When GaTi3 (P63/mmc) is measured, the volume is 16.54 Å³/atom (diffraction). GGA-PBEsol predicts that tetragonal GaTi3 (P4/mmm, #123) (remark: doubtful: it relaxed to a cell whose proportions differ from the given one's by over 8%) has a volume of 16.0 Å³ per atom.

GGA-PBEsol gives cubic PbK2ClF6 (Fm-3m, #225) a lowest optical phonon at the zone centre (negative if imaginary) of -107.0 cm⁻¹.

GGA-PBEsol predicts that monoclinic Bi2Sb2P3I3 (Cm, #8) has a formation energy of 0.07 eV per atom.

r2SCAN meta-GGA predicts that cubic SnCoCu2 (Fm-3m, #225) (remark: doubtful: the run may have ended in a false, metastable or unconverged electronic or spin state) has a volume of 13.7 Å³ per atom.

r2SCAN meta-GGA predicts that monoclinic Zn6MgO7 (C2/m, #12) (remark: doubtful: it includes the strain energy of another functional's geometry) has a formation energy of -1.73 eV per atom.

As measured, AlCu (C2/m) has a volume of 14.03 Å³/atom (diffraction). EAM (force field) gives cubic AlCu (Pm-3m, #221) a volume of 14.0 Å³ per atom.

GGA-PBEsol predicts that trigonal Al2Zr4CN (P-3m1, #164) has a volume of 16.6 Å³ per atom.

r2SCAN meta-GGA gives trigonal K2BiAsSnS6 (P3, #143) a hole mass (harmonic mean over directions) of 1.067 m_e.

GGA-PBEsol predicts that an isolated sheet of CoNbTe2 (biaxially strained in plane by -2%) has a mean distance to the nearest neighbour of 2.496 Å, a height between the outermost atoms of 4.739 Å, a shortest distance from Co to its first shell of neighbours of 2.439 Å and a longest distance from Co to its first shell of neighbours of 2.794 Å.

GFN1-xTB (tight binding) predicts that trigonal AlB3N2As2 (P3m1, #156) (remark: without LO-TO splitting) has a highest zone-center phonon frequency of 838 cm⁻¹.

PBE+D3(BJ) predicts that SnSSe (P63mc) (+1.6% biaxial strain in the (0001) plane) (remark: without LO-TO splitting) has a highest zone-center phonon frequency of 305 cm⁻¹.

PET-OMat-S (machine-learned potential) gives rhombohedral HgCdSSe (R3m, #160) a volume of 28.4 Å³ per atom.

GGA-PBE predicts that monoclinic VZr3B4 (Pm, #6) has a volume of 12.5 Å³ per atom.

PET-OMAD-S+D3(BJ) (machine-learned potential) gives CaMg7Ge4 (P-43m) a shear modulus (Hill average) of 35.68 GPa, a Young's modulus (Hill average) of 87.31 GPa, an elastic constant C11 of 104.0 GPa, an elastic constant C12 of 26.92 GPa and an elastic constant C44 of 33.90 GPa.

Experiment gives unstrained WSe2 (2H, P63/mmc) a smallest direct gap of 1.71 eV (77 K, A exciton transition energy, exciton binding not added). HSE06@PBE predicts that hexagonal WSe2 (tungsten diselenide) (P6_3/mmc, #194) (with the lattice vectors of WS2) has a calculated smallest direct gap of 1.865 eV.

rev-vdW-DF2 predicts that hexagonal MoWSe4 (P-6m2, #187) has a lattice constant a of 3.302 Å, a lattice constant c of 13.06 Å, a density of 8.019 g/cm³, a mean distance to the nearest neighbour of 2.543 Å, a shortest distance from Se to its first shell of neighbours of 2.539 Å and a longest distance from Se to its first shell of neighbours of 2.546 Å.

PET-OMat-S (machine-learned potential) predicts that trigonal Cd2SeTe (P3m1, #156) (biaxially strained by +3% in the (0001) plane, cell otherwise fixed) (remark: without LO-TO splitting) has a highest zone-center phonon frequency of 151 cm⁻¹.

GGA-PBE predicts that orthorhombic Sn2PbCaO6 (Amm2, #38) (pressure: 2 GPa) has a volume of 13.5 Å³ per atom.

PET-MAD-S 1.6 (machine-learned potential) predicts that monoclinic Zr2Hf2Si3Ge (Pm, #6) (+2.4% isotropic strain within the (001) plane) has an energy relative to the unstrained cell of 14.34 meV/atom and a mean in-plane stress, positive in tension of 5.259 GPa.

SevenNet-l3i5 (machine-learned potential) gives tetragonal ZnAgLuPr (P4mm, #99) a shear modulus (Hill average) of 23.20 GPa, a Young's modulus (Hill average) of 61.80 GPa, an elastic constant C11 of 78.49 GPa, an elastic constant C12 of 48.14 GPa, an elastic constant C13 of 51.93 GPa and an elastic constant C33 of 94.32 GPa.

Measurements on unstrained NiPS3 (monoclinic layered honeycomb, C2/m) find an ordered moment of 1.05 μB (for Ni, quoted from earlier experiment). PBE+D3(BJ) predicts that monoclinic NiPS3 (nickel phosphorus trisulfide) (C2/m, #12) (+1% [100] uniaxial strain, lateral dimensions fixed) has a largest spin moment on one atom of 1.085 μB, an energy relative to the unstrained cell of 0.729 meV/atom and a uniaxial stress, positive in tension of 1.473 GPa.

GGA-PBEsol gives tetragonal Fe2Co4GePb (P4/mmm, #123) a density of 10.62 g/cm³, a mean distance to the nearest neighbour of 2.472 Å, a lattice constant a of 3.931 Å, a lattice constant c of 6.345 Å and a mean distance from the Pb site to its 8 nearest neighbours of 2.645 Å.

PET-MAD-S 1.6 (machine-learned potential) predicts that orthorhombic Sn5S4Se (Immm, #71) (+1% isotropic strain within the (001) plane) has an energy relative to the unstrained cell of 1.384 meV/atom and a mean in-plane stress, positive in tension of 0.892 GPa.

When MgSiN2 (Pna21) is measured, the shear modulus is 113 GPa (powder) and the Young's modulus is 281 GPa (powder). DFT-LDA predicts that chalcopyrite magnesium silicon nitride (I-42d, #122) has a hole mass (harmonic mean over directions) of 1.447 m_e, a shear modulus (Hill average) of 96.03 GPa, a Young's modulus (Hill average) of 244.3 GPa, an elastic constant C11 of 325.4 GPa and an elastic constant C12 of 89.33 GPa.

HSE06@PBE gives Sn2ZnO3 (C2/m) (+3% biaxial strain in the (001) plane, other dimensions held) a calculated band gap of 1.95 eV.

Experimentally, GeO2 (rutile, P42/mnm) has an optical gap of 5.35 eV (direct-allowed transition). GGA-PBEsol predicts that ideal beta-cristobalite germanium dioxide has a calculated band gap of 3.09 eV.

GGA-PBEsol predicts that cubic CaTiO3 (Pm-3m) (remark: doubtful) has a hole mass (harmonic mean over directions) of 1.150 m_e.

Experimentally, NbN (hexagonal epsilon-NbN, P63/mmc) has a Poisson's ratio of 0.272 (ceramic, 300 K, ultrasonic interferometry), a longitudinal speed of sound of 8.77 km/s (ceramic, 300 K, ultrasonic interferometry), a transverse speed of sound of 4.91 km/s (ceramic, 300 K, ultrasonic interferometry) and a Debye temperature of 738 K (ceramic, 300 K, from elastic constants, ultrasonic interferometry). GGA-PBEsol predicts that WC-type niobium nitride has an elastic constant C33 of 800.5 GPa, an elastic constant C44 of 232.1 GPa, a Poisson's ratio (Hill average) of 0.230, a longitudinal speed of sound in a polycrystal of 8.816 km/s, a transverse speed of sound in a polycrystal of 5.223 km/s and an elastic Debye temperature of 778.2 K.

r2SCAN meta-GGA gives orthorhombic Mo3WTe8 (Pmm2, #25) (remark: doubtful) a hole mass (harmonic mean over directions) of 1.360 m_e.

r2SCAN meta-GGA predicts that hexagonal Sn3V10Si3 (P-62m, #189) (-3.6% isotropic strain within the (10-10) plane) (remark: doubtful) has an energy relative to the unstrained cell of 20.77 meV/atom.

MACE-MPA-0 (machine-learned potential) predicts that cubic ZnMn (Pm-3m, #221) (remark: without LO-TO splitting) has a highest zone-center phonon frequency of 221 cm⁻¹.

SevenNet-l3i5 (machine-learned potential) predicts that LiGaSe2 (R3m) (Pm order with 50% unlike pairs) has an energy relative to the R3m order of -0.001 meV/atom.